Formula; Symmetry; Case; measured; Functional; Remark; Result
Na2CuNpO4 (sodium copper neptunium oxide); Cmmm; temperature: 300; -; Boltzmann equation in PET-OMat, on a structure that the potential relaxed and DFT didn't; -; "direction-averaged lattice thermal conductivity at 300 K from the phonon BTE with a machine-learning interatomic potential 2.19 W/(m·K); largest eigenvalue of the κ_l tensor at 300 K (MLIP + BTE) 3.05 W/(m·K); lowest principal lattice thermal conductivity (LTC) at 300 K from a phonon BTE calculation with a machine learning potential (MLP) 0.85 W/(m·K); MLIP-based Boltzmann-transport lattice thermal conductivity anisotropy (highest/lowest direction) at 300 K 3.59; average lattice thermal conductivity without isotope scattering at 300 K from the Boltzmann transport equation with a machine-learned interatomic potential 2.20 W/(m·K); avg. phonon linewidth/frequency (300 K, BTE, ML potential) 6.50 %"
ZnHfN2; P3m1; temperature: 300; -; HSE06; -; "lattice contribution to the thermal conductivity at 300 K, maximum over all directions (Boltzmann transport, HSE06) 10.72 W/(m·K); average isotopically pure lattice thermal conductivity at 300 K (BTE, HSE06) 10.04 W/(m·K); four-phonon scattering fraction for heat-carrying phonons at 300 K (BTE, HSE06) 8.9 %; Λ_50 at 300 K (phonon BTE, HSE06) 39.3 nm; BTE-calculated a-axis lattice thermal conductivity κ_L at T = 300 K at the HSE06 level 10.72 W/(m·K); b-axis lattice thermal conductivity at 300 K (HSE06, phonon BTE) 10.72 W/(m·K)"
TlNbO2F2; Pc; -; -; DD-RSH-CAM with spin-orbit coupling; -; offset of the lowest direct gap above the band gap calculated with DD-RSH-CAM 0.01 eV
K8LiTe (potassium lithium telluride); P-3m1; -; -; r2SCAN; -; "density 1.17 g cm⁻³; E_hull (compound itself excluded from the hull) 22 meV per atom; atomization energy per atom 1.42 eV/atom; DOS at E_F 0.54 per eV per atom"
Cs2CuVTe3S; P-1; temperature: 300; -; r2SCAN; -; lattice thermal conductivity along [001] at 300 K obtained by solving the BTE with r2SCAN force constants 0.19 W/(m·K)
AgMnO4 (silver manganese oxide); I41/a; -; -; r2SCAN; -; "shear modulus G 13 GPa; modulus of elasticity 36 GPa"
Ba-Au-Al compound Ba10Au5Al; Fmm2; -; -; r2SCAN, from the optical spectrum; -; ħω_p (Drude) 1.44 eV
Ge4NbWN8; Pmma; -; -; r2SCAN; -; "minimum plasma energy over polarizations 0.10 eV; intermediate principal plasma energy normalized to the largest 0.90; flat-surface absorptance averaged over the solar spectrum 76 %; visible light transmission (VLT) at 200 nm film thickness 22 %; negative of the ratio of the real to the imaginary part of the permittivity at 555 nm 0.00; reflectivity R(λ = 555 nm) 22 %"
ZnN2O2F4; C2/m; element: N, hole: whole; -; r2SCAN, with a whole hole; -; "first inflection point of the N K-edge with a full core hole 401.5 eV; photon energy of the first N K-edge NEXAFS peak (FCH) 401.8 eV; X-ray absorption cross section at the first maximum of the nitrogen K edge in the full-core-hole approximation 16.381 Mb; N K-edge XAS energy at maximum intensity, E_max (FCH) 401.8 eV"
TiWO4; P21/c; (100) surface; -; r2SCAN+rVV10; -; specific surface energy 1.60 J/m²
ordered Ga0.5Al0.5Sb; I-42d; carriers: electrons; -; PBEsol, with HSE06's band energies; -; "electron mobility along [001] (tetragonal) or [0001] (trigonal or hexagonal) 1200 cm² V⁻¹ s⁻¹; electron weighted mobility μ_w (mobility × DOS mass^(3/2)) 700 cm² V⁻¹ s⁻¹; momentum relaxation time τ_m of electrons 150 fs; magnitude of the Seebeck coefficient at an electron concentration of 10¹⁸ cm⁻³ in that model 380 uV/K; electron density-of-states effective mass (HSE06) 0.63 m_0"
WSi2As2P2; R3m; temperature: 300; -; Boltzmann equation in r2SCAN+rVV10; -; "mean κ_lat at T = 300 K obtained by solving the phonon Boltzmann equation with r2SCAN force constants 76.67 W/(m·K); lowest principal lattice thermal conductivity at 300 K from the phonon Boltzmann equation with r2SCAN force constants 5.38 W/(m·K); lattice thermal conductivity anisotropy κ_max/κ_min at 300 K (dispersion-corrected r2SCAN) 20.9; mean fractional phonon linewidth ⟨Γ/ω⟩ at T = 300 K from vdW-corrected r²SCAN 0.2 %; coherence fraction κ_C/(κ_P + κ_C) at 300 K from r2SCAN BTE calculations 0.06 %"
hcp Co; P63/mmc; -; volume = 11.07 Å³/atom (diffraction); r2SCAN; -; V/N 10.6 Å³/atom
Mo-Tc-Ga compound MoTc2Ga; P42/mmc; -; -; r2SCAN; -; "density 10.40 g cm⁻³; E_hull (compound itself excluded from the hull) 50 meV per atom; atomization energy per atom 5.38 eV/atom; DOS at E_F 0.60 per eV per atom"
NaCaCu2Sb2 (sodium calcium copper antimonide); P4mm; -; -; r2SCAN+rVV10; -; formation energy from the elements -0.50 eV/atom
Re3OsO (rhenium osmium oxide); P-3m1; -; -; r2SCAN, with independent particles; -; "extinction coefficient k of the film at 365 nm 3.14; refractive index n of the film at 365 nm 4.25"
BaPb3Dy2Ta2O12; R3; -; -; r2SCAN; 4f moments left out; net spin moment 0.00 μB/atom
Ca3Al2TiSi3O13F2; P-1; -; -; r2SCAN; -; calculated Kane energy at the minimum direct band gap 0.11 eV
KInBi3P (potassium indium bismuth phosphide); Pnma; -; -; r2SCAN; -; V/N 34.1 Å³/atom
Tl2CuBrCl2; Cmmm; -; -; r2SCAN with the gap of HSE06, with independent particles; -; "extinction coefficient k of the film at 193 nm 1.24; refractive index n of the film at 193 nm 2.08"
CsRu(CN)3; R3m; -; -; r2SCAN+rVV10; -; "shear modulus G 29 GPa; modulus of elasticity 78 GPa"
GeSiB5; Cm; -; -; r2SCAN+rVV10; -; calculated band gap E_g 1.48 eV
Pt3InAs; P-6m2; (10-13) surface; -; r2SCAN+rVV10; perhaps lowered by a distortion; specific surface energy 0.87 J/m²
BiGa2O6 (bismuth gallium oxide); P42/mnm; -; -; r2SCAN, from the Fermi surface; -; ⟨ω_p⟩ 1.18 eV
IrGe4 (iridium germanide); P3121; -; -; r2SCAN; -; "density 9.16 g cm⁻³; E_hull (compound itself excluded from the hull) 38 meV per atom; atomization energy per atom 4.65 eV/atom; DOS at E_F 0.23 per eV per atom"
Sr3GeO5; P4/ncc; -; -; r2SCAN; -; incompressibility 54 GPa
HfNb14O33; P-4m2; (100) surface; -; r2SCAN; -; specific surface energy 0.97 J/m²
Cs3SrSiSe2S2I; P21/c; -; -; r2SCAN; -; "shear modulus G 6 GPa; modulus of elasticity 16 GPa"
Cs2Au6Br (cesium gold bromide); P-3; -; -; optB86b-vdW; -; V/N 30.3 Å³/atom
Cs2BiSb (cesium bismuth antimonide); P212121; -; -; r2SCAN; -; V/N 50.0 Å³/atom
Cs5CuNi2Al2O10; P1; -; -; HSE06; the magnetic order is undecided; "largest site-resolved magnetic moment 0.83 μ_B; μ_0M 0.00 T; energy of the lowest non-ferromagnetic order relative to the ferromagnetic state 0.0 meV per magnetic atom"
Nb2SiTe2; I4/mmm; -; -; vdW-DF-cx; -; V/N 20.6 Å³/atom